crystal	space group	case	theory	remark	result	measured
La2FeScO6	P4/mmm	on the lattice of La2FeAlO6	AM05	-	net magnetic moment 0.21 μB/atom	-
1T-PtSe2	P-3m1, No. 164	-	rev-vdW-DF2	-	density of states within about 0.2 eV of the Fermi level 0.216 states/eV per atom	-
trigonal magnesium zinc oxide MgZn2O3	P3m1, No. 156	+1.5% biaxial strain parallel to (0001)	DFT (PBE)	-	volume 12.5 Å³/atom	-
Ag3Cu3SnSb	Pmm2	at 4 GPa	DFT (PBEsol)	-	density of states within about 0.2 eV of the Fermi level 0.214 states/eV per atom	-
zinc telluride ZnTe	-	-	DFT (r2SCAN)	-	calculated smallest direct gap 1.850 eV	band gap = 2.26 eV (298 K)
Mo4SSe7	Cm	at 4 GPa	PBE+D3(BJ)	-	volume 18.3 Å³/atom	-
tetragonal lithium rhenium oxide Li4ReO4	I4/m, No. 87	-	revTPSS	-	net magnetic moment 0.03 μB/atom	-
α-Ta	-	-	PET-OMat-S (machine-learned potential)	-	volume 18.3 Å³/atom	volume = 18.01 Å³/atom (diffraction)
Li2ZrMoO6	R3	at 2.5 GPa	DFT (PBE)	-	hole mass (harmonic mean over directions) 2.068 m_e	-
tetragonal ZrSi3O8	P-4m2, No. 115	under biaxial strain of +3% in the (001) plane, other dimensions fixed	DFT (PBEsol)	-	mean electron effective mass 0.72 m_e	-
austenite (Fe)	-	-	DFT (PBEsol)	not the ground state	bulk modulus 256 GPa	bulk modulus = 127 GPa (fcc, zero-pressure value from linear pressure fit, synchrotron X-ray diffraction)
orthorhombic Ru-Rh compound Ru11Rh	Pmm2, No. 25	-	DFT-LDA	-	density of states within about 0.4 eV of the Fermi level 0.878 states/eV per atom	-
tetragonal ordered Hf0.25Zr0.75O2	I-42m, No. 121	-	HSE06@PBE	-	calculated band gap 6.17 eV	-
hexagonal ReWS2Se2	P-6m2, No. 187	uniaxial [1-100] strain of +2%	PBE+D3(BJ)	-	lattice constant a 3.200 Å; lattice constant c 12.53 Å; density 8.948 g/cm³; mean distance to the nearest neighbour 2.470 Å; shortest distance from W to its first shell of neighbours 2.412 Å; longest distance from W to its first shell of neighbours 2.425 Å	-
Ti2NbVO8	Cmm2	+3.6% uniaxial strain along [010]	rev-vdW-DF2	-	largest spin moment on one atom 1.537 μB	-
trigonal ordered InTe0.5Se0.25S0.25	P3m1, No. 156	-0.5% biaxial strain parallel to (0001)	hybrid DFT (HSE06)	-	calculated band gap 0.62 eV	-
trigonal ordered KTa0.5Nb0.5O3	P-31c, No. 163	-	PW91	doubtful: it includes the strain energy of another functional's geometry	formation energy -2.71 eV/atom	-
orthorhombic indium aluminum nitride InAl2N3	Immm, No. 71	-	DFT (r2SCAN)	-	mean electron effective mass 0.36 m_e	-
CoZnO2	P3m1	+2.4% biaxial strain in the (0001) plane, other dimensions held	DFT (PBEsol)	-	net magnetic moment 0.75 μB/atom	-
ordered SnS1.8Se0.2	-	isolated sheet, under an in-plane biaxial strain of +2%	DFT (PBEsol)	doubtful	ionization energy 6.54 eV	-
monoclinic manganese iodide MnI2	C2/m, No. 12	-	r2SCAN+rVV10	-	bulk modulus 20 GPa	-
trigonal indium gallium nitride InGa5N6	P3m1, No. 156	-	vdW-DF	-	calculated band gap 0.60 eV	-
orthorhombic tin tungsten oxide SnWO5	Pmn2_1, No. 31	at 3 GPa	DFT (r2SCAN)	-	longest distance from Sn to its first shell of neighbours 2.061 Å; change in volume -1.619 %	-
rhombohedral hafnium tantalum niobium nitride Hf3Ta2Nb2N7	R3m, No. 160	-	DFT (PBE)	-	volume 11.2 Å³/atom	-